Computed values

PET-OMat-S (machine-learned potential) predicts that Ni4CdGe [P-6m2] has a volume of 12.9 Å³/atom.
GFN1-xTB (tight binding) gives Ga₅P₃As₂ [R3m] (under uniaxial strain of -4.5% in the [11̄00] direction) a volume of 22.6 Å³/atom.
r2SCAN predicts that SnTiBa₂O₆ [P4/mmm] has a volume of 13.4 Å³/atom.
r2SCAN predicts that niobium indium carbide MAX phase has a volume of 15.8 Å³/atom.
PET-OMat-S (machine-learned potential) gives In₂ScYN₄ [Fmmm] (under uniaxial strain of +3% in the [010] direction) a volume of 13.3 Å³/atom.
LDA predicts that hafnium(IV) telluride [Fd3̄m] has a volume of 28.6 Å³/atom.
TPSS gives NaLiTa2S6 [Cmmm] a volume of 20.4 Å³/atom.
SevenNet-0 (machine-learned potential) predicts that NbHfSr₂O₆ [P4/mmm] has a volume of 14.0 Å³/atom.
PET-OMAD-S (machine-learned potential) gives LaZn5 [P6/mmm] a volume of 17.3 Å³/atom. In experiments on it, the volume is 18.36 Å³/atom (296 K, diffraction).
PBEsol predicts that elemental bismuth-I (under uniaxial strain of +3% in the [11̄00] direction) (remark: doubtful: the cells may differ in a second way, such as a distortion that only some of them made, so their differences needn't come from the stated change) has a volume of 34.1 Å³/atom. In the lab, unstrained Bi (R-3m) shows a volume of 34.99 Å³/atom (4 K, diffraction).
PBE+U predicts that wurtzite ZnO [P63mc] (-1.6% uniaxial strain along [1-100]) has a volume of 11.7 Å³/atom. In experiments on unstrained ZnO (P63mc), the volume is 11.80 Å³/atom (diffraction).
PBE predicts that Sn₄SiGe₃ [P3m1] ((0001) in-plane biaxial strain of -1.5%) has a volume of 28.9 Å³/atom.
r2SCAN gives GaB5As6 [Pmm2] (-3% uniaxial strain along [001]) a volume of 14.8 Å³/atom.
PBEsol predicts that Ti₂N₂Se [Cmc2₁] has a volume of 18.2 Å³/atom.
PBE gives MoHfN₂ [P3̄m1] a volume of 11.0 Å³/atom.
PBE+D3(BJ) gives Al₂Mg₃N₄ [C2/c] (under uniaxial strain of +3% in the [001] direction) a volume of 10.8 Å³/atom.
WC gives TiHfSr₂O₆ [Amm2] a volume of 13.0 Å³/atom.
rigid-ion Morse (force field) gives ZnMgO₂ [P3m1] (under uniaxial strain of -1.5% in the [112̄0] direction) a volume of 11.8 Å³/atom.
rigid-ion Morse (force field) predicts that HT-clinoenstatite magnesium metasilicate ((010) in-plane biaxial strain of -0.5%) has a volume of 11.0 Å³/atom. Experimentally, unstrained MgSiO3 (Pbca) has a volume of 10.41 Å³/atom (diffraction).
SCAN gives SiGe [P3m1] (under uniaxial strain of +1.5% in the [0001] direction) a volume of 21.6 Å³/atom.
PET-OMAD-S+D3(BJ) (machine-learned potential) gives copper silver sulfide [Cmcm] ((010) in-plane biaxial strain of -1.2%) (remark: doubtful: it relaxed to a cell whose proportions differ from the given one's by over 8%) a volume of 15.9 Å³/atom. In the lab, unstrained AgCuS (Cmcm) shows a volume of 18.00 Å³/atom (diffraction).
BLYP predicts that In₂PtLi [Fm3̄m] has a volume of 19.5 Å³/atom.
vdW-DF-C09 gives HfF₂I₂ [Cmmm] (pressure: 0.5 GPa) a volume of 30.0 Å³/atom.
PBE gives hafnium(IV) carbide [P6₃/mmc] (pressure: 10 GPa) a volume of 12.7 Å³/atom.